DFT results

ReB2-type RuB₂ / r²SCAN / volume: 8.9 Å³/atom [expt.: RuB2 (Pmmn): volume = 8.97 Å³/atom (diffraction)]
rhombohedral La₂MgAl₃ intermetallic [No. 166], element: Al / PBE / field gradient Vzz at Al: 1.60 10²¹ V/m² / asymmetry η of the gradient at Al: 0.57 / quadrupole coupling of ²⁷Al: 5.67 MHz / frequency of ²⁷Al's highest NQR line: 1.61 MHz